Computed values

Pb3 S1 Se2 (P-3m1) by WC → formation energy per atom -0.54 eV atom⁻¹
V7Pt (I4/mmm) by DFT-PBEsol → lowest zone-center optical phonon frequency (negative if imaginary) 143.0 cm^-1
AlB2-type CrB2 (P6/mmm), +1.5% biaxial strain in the (11-20) plane by DFT-HSE06 → average volume per atom 8.2 Å³/atom; vs experimental value: unstrained CrB2 (P6/mmm): volume = 7.82 Å³/atom (diffraction)
Ga2Al2P3Sb (C2) by DFT-r2SCAN → formation energy per atom -0.49 eV atom⁻¹
Al1 Ru2 Sn1 (P4/mmm) by rMS-RPBEl (remark: doubtful: it includes the strain energy of another functional's geometry) → energy of mixing ΔE_mix (reference states: RuAl and RuSn, both in space group Pm-3m) -16.03 meV atom⁻¹
Se4 W1 Zn1 (C2/c) by DFT-HSE06 (remark: doubtful: the average over energy may be far from the value at the Fermi level itself, and can even change the other way) → density of states within about 0.4 eV of the Fermi energy 0.176 states/eV per atom
rock-salt boron phosphide by DFT-PBEsol → formation energy per atom 0.54 eV atom⁻¹; vs experimental value: BP (cubic, F-43m): formation enthalpy = -27.6 kcal/mol (298 K)
Y2BiO2 (I4/mmm) by SevenNet-0 (machine-learned potential) → lowest zone-center optical phonon frequency (negative if imaginary) 43.25 cm^-1
As1 P2 S3 Sc6 (C2/m) by DFT-r2SCAN → average bond length from As to its 6 closest atoms 2.665 Å, average bond length from P to its 6 closest atoms 2.607 Å
barium indate (Ba2In2O5) (Ima2) by DFT-PBEsol → lowest zone-center optical phonon frequency (negative if imaginary) 78.25 cm^-1
Cu2AuIn (P4/mmm) by HISS → lowest zone-center optical phonon frequency (negative if imaginary) 64.61 cm^-1
P4 Sb1 Y5 (Immm) by DFT-PBEsol (remark: without LO-TO splitting) → highest-frequency Γ mode without LO–TO splitting 302 cm^-1
In1 Na5 O4 (C2/m) by DFT-r2SCAN → low-frequency dielectric constant 6.0
Mg2 Se3 Sn2 Te1 (Cm), on the lattice of Mg2Pb2Se3Te by DFT-r2SCAN → nearest-neighbor distance averaged over all atoms 2.783 Å, ⟨d⟩ from the Sn site to its 6 NNs 3.076 Å
Bi2 Lu1 Na1 O6 (R3) by DFT-PBEsol (remark: doubtful) → mean high-frequency relative permittivity 7.120, directionally averaged long-wavelength refractive index 2.668
Bi2 Ca1 O6 Zr1 (R3), at 4.5 GPa by r2SCAN+D3(BJ) (remark: without LO-TO splitting) → highest-frequency Γ mode without LO–TO splitting 673 cm^-1
As2 In5 N1 P2 (R3m), at 3 GPa by DFT (LDA) → calculated band gap Eg 0.00 eV
VPt2S3Se3 (P3m1) by rVV10 → lattice parameter a 3.626 Å, lattice constant c 16.09 Å, mass density 7.015 g cm⁻³, nearest-neighbor distance averaged over all atoms 2.487 Å
In2Al3N4Sb (R3m) by DFT (LDA) → average volume per atom 15.0 Å³/atom
N5 Nb3 V2 (P-6m2) by DFT-HSE06 (remark: doubtful: it includes the strain energy of another functional's geometry) → formation energy per atom -1.23 eV atom⁻¹
Ge1 Pb2 Sn1 (P3m1), -2.4% biaxial strain in the (0001) plane, other dimensions held by PET-OMat-S (machine-learned potential) → strain energy 10.81 meV atom⁻¹, average in-plane normal stress (+ tensile, − compressive) -2.058 GPa
Al1 Mg2 Nb1 O6 (I4/m) by MACE-MPA-0 (machine-learned potential) → lowest zone-center optical phonon frequency (negative if imaginary) -256.2 cm^-1
P1 Rh1 Ti1 (F-43m) by DD-RSH-CAM → calculated band gap Eg 1.55 eV
Ag1 As1 Bi1 Li1 O6 (R3) by DFT-PBEsol → B0 57 GPa